First-principles data

Formula & Space group & experimental value & Functional & Cell volume per atom [Å^3/atom] \\
\hline
BaB$_{3}$N$_{3}$F$_{2}$ & P-3 & - & r2SCAN+rVV10 & 12.6 \\
TlIn3Te3 & Pnnm & - & r2SCAN+rVV10 & 32.6 \\
Na$_{2}$HgSiS$_{4}$ & I-4 & - & r2SCAN+rVV10 & 23.8 \\
hafnium tantalum vanadium silicide HfTa$_{3}$V$_{6}$Si$_{2}$ & P3m1 & - & GGA-PBEsol & 14.5 \\
palladium molybdenum oxide Pd$_{2}$MoO$_{4}$ & P2/c & - & r²SCAN & 12.5 \\
Sc2ReAl & Fm-3m & - & r²SCAN & 17.9 \\
sodium iodate & R3c & NaIO3 (Pna21): volume 14.94 Å³/atom (diffraction) & r²SCAN & 15.6 \\
MnGe$_{5}$Te$_{6}$Se & R3m & - & r²SCAN & 27.3 \\